{"formula": "BiNbO4", "sg": "C2/c", "xc": "r2SCAN+D3(BJ)-ATM", "cell volume per atom [Å³ per atom]": 13.1, "experimental value": "BiNbO4 (P-1): volume 13.55 Å³/atom (diffraction)"}
{"formula": "Ba2HfSe4", "sg": "I4/mmm", "case": "(100) surface, 7.7 Å film", "xc": "GGA-PBEsol", "γ_surf [J/m^2]": 0.47}
{"formula": "MnNi6Sb", "sg": "P-6m2", "xc": "HSE06 hybrid DFT", "remark": "not the ground state", "average DOS within approximately ±0.4 eV of the Fermi level [states/eV per atom]": 0.343, "spin polarization near EF [%]": -25.46, "maximum atom-resolved spin moment [μ_B]": 4.065}
{"formula": "CuPt4Se8", "sg": "R-3m", "case": "S substitutional on Se (S_{Se}) (3-fold site), 1 out of 16", "xc": "BLYP", "remark": "doubtful: it includes the strain energy of another functional's geometry", "substitutional energy [eV]": -0.03}